{"compound": "WNi7", "space_group": "P-6m2", "system": "under uniaxial strain of -3% in the [1-100] direction", "method": "r2SCAN", "a [angstrom]": 4.919, "c lattice constant [angstrom]": 4.086, "crystallographic density Dx [g/cm³]": 11.28, "mean nearest-neighbour (NN) spacing [angstrom]": 2.436, "minimum first-shell coordination distance d_min of Ni [angstrom]": 2.417, "longest center-to-vertex distance in the Ni coordination polyhedron [angstrom]": 2.599}
{"compound": "CsGeO6Cl", "space_group": "P312", "system": "under uniaxial strain of +0.8% in the [11-20] direction", "method": "HSE06", "a [angstrom]": 4.718, "c lattice constant [angstrom]": 6.800, "crystallographic density Dx [g/cm³]": 4.245, "mean nearest-neighbour (NN) spacing [angstrom]": 1.838, "minimum first-shell coordination distance d_min of Cs [angstrom]": 3.016, "longest center-to-vertex distance in the Cs coordination polyhedron [angstrom]": 3.022}
{"compound": "NiPdAuZn3", "space_group": "I4/mmm", "system": "-0.75% biaxial strain in the (110) plane", "method": "r2SCAN", "a [angstrom]": 3.968, "c lattice constant [angstrom]": 20.77, "crystallographic density Dx [g/cm³]": 11.34, "mean nearest-neighbour (NN) spacing [angstrom]": 2.588, "minimum first-shell coordination distance d_min of Zn [angstrom]": 2.483, "longest center-to-vertex distance in the Zn coordination polyhedron [angstrom]": 2.985}
{"compound": "Te2Se", "space_group": "R3m", "method": "HSE06+D3", "a [angstrom]": 4.039, "c lattice constant [angstrom]": 19.55, "crystallographic density Dx [g/cm³]": 6.029, "mean nearest-neighbour (NN) spacing [angstrom]": 2.868, "minimum first-shell coordination distance d_min of Te [angstrom]": 2.814, "longest center-to-vertex distance in the Te coordination polyhedron [angstrom]": 2.976}
{"compound": "Rb2KCu3Sb2", "space_group": "R-3m", "method": "HSE06", "a [angstrom]": 6.306, "c lattice constant [angstrom]": 22.03, "crystallographic density Dx [g/cm³]": 4.230, "mean nearest-neighbour (NN) spacing [angstrom]": 2.998}
{"compound": "Cu2CoS3", "space_group": "Pmmn", "method": "r2SCAN", "a [angstrom]": 3.743, "b [angstrom]": 11.22, "c lattice constant [angstrom]": 5.108, "crystallographic density Dx [g/cm³]": 4.369, "mean nearest-neighbour (NN) spacing [angstrom]": 2.148, "minimum first-shell coordination distance d_min of Cu [angstrom]": 2.230}
{"compound": "ScHf3C2S2", "space_group": "P3m1", "method": "r2SCAN", "a [angstrom]": 3.387, "c lattice constant [angstrom]": 12.01, "crystallographic density Dx [g/cm³]": 9.302, "mean nearest-neighbour (NN) spacing [angstrom]": 2.379}
{"compound": "Ca3Ni8Ga", "space_group": "R3m", "system": "external pressure of 5 GPa", "method": "r2SCAN", "a [angstrom]": 4.869, "c lattice constant [angstrom]": 23.93, "crystallographic density Dx [g/cm³]": 6.688, "mean nearest-neighbour (NN) spacing [angstrom]": 2.530, "⟨d⟩ from the Ga site to its 16 NNs [angstrom]": 2.853}
{"compound": "MoWRu6Ge8", "space_group": "R3", "method": "r2SCAN", "a [angstrom]": 6.918, "c lattice constant [angstrom]": 16.90, "crystallographic density Dx [g/cm³]": 10.43, "mean nearest-neighbour (NN) spacing [angstrom]": 2.453}
{"compound": "HfMoSi", "space_group": "Pnma", "method": "r2SCAN", "a [angstrom]": 6.935, "b [angstrom]": 3.481, "c lattice constant [angstrom]": 8.170, "crystallographic density Dx [g/cm³]": 10.19, "mean nearest-neighbour (NN) spacing [angstrom]": 2.577}
{"compound": "cubic BaFeO3", "space_group": "Pm-3m", "system": "-1.2% uniaxial strain along [111]", "method": "r2SCAN", "a [angstrom]": 3.932, "crystallographic density Dx [g/cm³]": 6.589, "mean nearest-neighbour (NN) spacing [angstrom]": 2.126, "minimum first-shell coordination distance d_min of Fe [angstrom]": 1.966, "longest center-to-vertex distance in the Fe coordination polyhedron [angstrom]": 1.966, "average lateral strain [%]": 0.247, "experiment": "unstrained BaFeO3 (cubic perovskite, Pm-3m): a = 3.97 Å (powder); unstrained BaFeO3 (perovskite type): density = 6.303 g/cm³ (X-ray cell volume)"}
{"compound": "In3Ga3P2As4", "space_group": "P3m1", "method": "r2SCAN", "a [angstrom]": 4.103, "c lattice constant [angstrom]": 20.33, "crystallographic density Dx [g/cm³]": 5.128, "mean nearest-neighbour (NN) spacing [angstrom]": 2.480}